Simulation summary

- Sc6Be16Ge7 (space group P-3): the learned potential PET-MAD, at its own relaxed structure and not DFT's volume after relaxation with a machine learning potential 13.35 Å³ per atom, MLFF-predicted E$_{form}$ after MLFF relaxation -0.321 eV/atom, ΔE$_{MLIP}$ vs. competing phases (all phases MLIP-relaxed) 121 meV atom⁻¹
- hexagonal PaPtGe (space group P6$_{3}$mc, #186): DFT (r2SCAN) site magnetic moment (max.) 0.81 Bohr magnetons, magnetisation μ$_{0M}$ 0.00 T, abs((N_↑ − N_↓)/(N_↑ + N_↓)) at E$_{F}$ 0.0 %, energy gain of the FM state over the most stable alternative spin configuration -8.6 meV per magnetic atom
- tetragonal KFeO$_{2}$ (space group I$\bar{4}$, #82): r2SCAN+U D$_{calc}$ 3.31 g/cc, ΔE vs. competing phases 81 meV atom⁻¹
- hexagonal CsNbS$_{2}$ (space group P6$_{3}$/mmc, #194): HSE06+D3 calculated minimum direct energy gap 1.57 eV, D$_{calc}$ 5.72 g/cc, ΔE vs. competing phases 59 meV atom⁻¹
- triclinic NaNi$_{3}$F$_{12}$ (space group P$\bar{1}$, #2): r2SCAN+U mean atomic volume 11.5 Å³ per atom
- orthorhombic TiBeGe (space group Pnma, #62): DFT (r2SCAN) calculated VBM–CBM gap 0.00 eV
- KNb2F6 (space group Cc): a study of an altermagnet's splitting in HSE06 (with r2SCAN's k-mesh correction) average altermagnetic spin splitting (HSE06) 0.029 eV
- hexagonal TiRuGe (space group P$\bar{6}$2m, #189): DFT (r2SCAN) mean atomic volume 14.9 Å³ per atom
- CsSnBrCl$_{2}$ perovskite (space group P4/mmm, #123): HSEsol calculated minimum direct energy gap 0.70 eV, bandgap calculated with spin–orbit coupling (SOC) 0.50 eV, D$_{calc}$ 3.79 g/cc, ΔE vs. competing phases 16 meV atom⁻¹; vs measured: CsSnBrCl2 (alloy, Pm-3m): band gap 2.42 eV (diffuse reflectance)
- hexagonal Zr$_{2}$Ta$_{2}$WC$_{5}$ (space group P6$_{3}$/mmc, #194): DFT (r2SCAN) E$_{f}$ -0.71 eV/atom
- rhombohedral LiIrS$_{2}$ (space group R$\bar{3}$m, #166): DFT (r2SCAN) E$_{f}$ -0.83 eV/atom
- tetragonal Sr$_{2}$AgFeO$_{6}$ (space group I4/m, #87): r2SCAN+U mean atomic volume 12.2 Å³ per atom
- KVMoO6 (space group Pnma), gap: own, wavelength: 589, thickness: 500: DFT (r2SCAN) calculated energy of the absorption threshold above the fundamental gap 0.01 eV, calculated Kane energy at the minimum direct band gap 0.00 eV, refractive index n (λ = 589 nm) 2.28, 589 nm birefringence 0.138
- Bi3InTe6 (space group R3m): r2SCAN+rVV10 mean atomic volume 34.0 Å³ per atom
- monoclinic K$_{3}$MnO$_{3}$ (space group P2$_{1}$/c, #14): r2SCAN+U D$_{calc}$ 2.89 g/cc
- monoclinic Ca$_{2}$ReTcO$_{6}$ (space group P2$_{1}$/c, #14), transition: Curie: r2SCAN linear response, mean field MFA Curie temperature from linear-response J$_{ij}$ 920 K
- V4Si2O11 (space group P1): r2SCAN+U D$_{calc}$ 4.14 g/cc
- tetragonal UOs$_{2}$B$_{2}$ (space group I4/mmm, #139): DFT (r2SCAN) shear modulus of elasticity 102 GPa, elastic modulus 233 GPa
- kesterite-type Cu2ZnGeS4, temperature: 300, doping: 20: r2SCAN's bands with HSE06's correction to the gap (with spin-orbit coupling) calculated E$_{g}$ with SOC (negative values indicate band overlap) 1.90 eV
- trigonal Eu$_{2}$ZnH$_{4}$Cl$_{2}$ (space group P3, #143): DFT (r2SCAN) D$_{calc}$ 4.69 g/cc, ΔE vs. competing phases 56 meV atom⁻¹, atomization energy per atom 3.11 eV/atom
- orthorhombic HfOsGe (space group Pnma, #62): DFT (r2SCAN) E$_{f}$ -0.63 eV/atom
- hexagonal ZrTiSi (space group P$\bar{6}$2m, #189): DFT (r2SCAN) E$_{f}$ -0.84 eV/atom
- orthorhombic Mo$_{2}$ZnN (space group Cmcm, #63): DFT-PBE net magnetic moment μ 0.00 μ_B/atom
- K3AgTe5 (space group P2/m): r2SCAN+rVV10 D$_{calc}$ 4.34 g/cc, ΔE vs. competing phases 90 meV atom⁻¹, atomization energy per atom 2.69 eV/atom, DOS(E$_{F}$) 0.23 per eV per atom